BaCd2Sb2 (P-3m1); PBE; volume 33.3 Å³ per atom
TaWB (Cmcm); PBE; density 16.02 g/cm³; energy above competing phases 16 meV/atom; cohesive energy 8.14 eV/atom; states at Fermi level 0.31 per eV per atom
LiYMo2O8 (P-1); r2SCAN; volume 12.6 Å³ per atom; vs measured: volume = 13.00 Å³/atom (diffraction)
Mg2BN2Cl (Imm2); r2SCAN; formation energy -1.34 eV per atom
Cs2MnO4 (Cmc21); r2SCAN+U (remark: the magnetic order is undecided); magnetic moment 0.14 μB per atom
lithium rhenate(VII) (F-43m); r2SCAN; shear modulus 6.3 GPa; Young's modulus 17 GPa
Bi2FeAlO6 (R3), element: Fe; PBEsol+U+V; mean U by linear response 6.00 eV; mean V to the ligands by linear response 0.94 eV; d share of the valence-band top by PBEsol+U+V 2 %
gadolinium orthoaluminate perovskite (Pnma); HSE06; volume 10.3 Å³ per atom; vs measured: volume = 10.38 Å³/atom (295 K, diffraction)